{"formula": "Y4Cu2AuSb8", "sg": "I-42m", "xc": "Meep, on r2SCAN+rVV10", "extinction ratio of the wire-grid polariser at a wavelength of 365 nm [dB]": 30.7, "transmittance of the wire-grid polariser at a wavelength of 365 nm [%]": 66}
{"formula": "tetragonal chalcocite (copper(I) sulfide)", "xc": "DFT-r2SCAN", "largest principal value of the r2SCAN BTE lattice thermal conductivity tensor at 300 K [W/m·K]": 1.19}
{"formula": "AsTe2Se6", "sg": "C2/m", "xc": "vdW-DF-cx", "calculated band gap Eg [eV]": 0.00}
{"formula": "strontium bismuth oxide (Sr7Bi3O2)", "sg": "I4/mmm", "xc": "DFT-r2SCAN", "bulk resistivity at room temperature [μΩ cm]": 95.1}
{"formula": "TbDy2Ru intermetallic", "sg": "Pnma", "xc": "DFT-r2SCAN", "E_f [eV atom⁻¹]": -0.35}
{"formula": "thallium erbium sulfide (TlErS2)", "sg": "R-3m", "xc": "PBEsol, with HSE06's band energies", "acoustic-mode share of the resistance to electron transport, to the nearest 5 percent [%]": 15, "electron momentum relaxation time [fs]": 8, "best-axis electron mobility from a full-matrix-element calculation [cm² V⁻¹ s⁻¹]": 20, "thermopower magnitude at an electron density of 10¹⁸ cm⁻³ from the same model [uV/K]": 530, "conduction-band density-of-states mass from the HSE06 band structure [m_0]": 1.84, "basal-plane electron mobility (tetragonal, trigonal or hexagonal crystal) [cm² V⁻¹ s⁻¹]": 16}
{"formula": "hafnium manganese nitride (Hf4MnN2)", "sg": "Cmcm", "xc": "DFT-r2SCAN", "total magnetic moment per atom [Bohr magnetons per atom]": 0.00}
{"formula": "NaAg3Ga2 intermetallic", "sg": "P6/mmm", "case": "(21-31) face", "xc": "DFT-r2SCAN", "surface energy γ [J m-2]": 0.79}
{"formula": "sodium lanthanum oxide (Na3LaO3)", "sg": "Pm-3m", "xc": "full matrix elements in PBEsol, on HSE06's bands", "electron mobility calculated with full electron–phonon matrix elements [cm² V⁻¹ s⁻¹]": 82}
{"formula": "zinc beryllium telluride (Zn3BeTe4)", "sg": "P-43m", "case": "temperature: 900, carriers: electrons, doping: 19", "xc": "DFT-r2SCAN", "polar optical phonon scattering rate of electrons in the pure crystal at 900 K [per ps]": 116.4, "deformation potential Ξ of the conduction band [eV]": 3.7, "high-frequency dielectric constant ε∞ used in the AMSET calculation": 7.6}
{"formula": "SnHgTeO6", "sg": "P-31c", "xc": "DFT-HSE06", "calculated Eg (direct) [eV]": 2.14}
{"formula": "lanthanum nickel silicide (LaNi2Si)", "sg": "Cmcm", "expt.": "LaNi2Si (R-3m): volume 17.63 Å³/atom (293 K, diffraction)", "xc": "DFT-r2SCAN", "V/N [A^3/atom]": 17.2}
{"formula": "hafnium tin oxide (Hf3SnO8)", "sg": "P2", "xc": "crystal optics for second-harmonic generation (r2SCAN's bands, shifted to HSE06's gap)", "shortest phase-matching SHG output wavelength [nm]": 374, "birefringence Δn at 1064 nm": 0.062, "walk-off angle ρ for the best phase-matched direction at 1064 nm [°]": 1.1}
{"formula": "calcium iron chloride (CaFe2Cl8)", "sg": "C2/c", "xc": "r2SCAN+U+rVV10", "V/N [A^3/atom]": 27.3}
{"formula": "SnCdGeAsP", "sg": "Pm", "xc": "DFT-HSE06", "calculated band gap Eg [eV]": 0.00}
{"formula": "zinc beryllium sulfide (Zn3BeS4)", "sg": "R3m", "xc": "r2SCAN+rVV10", "calculated band gap Eg [eV]": 3.16}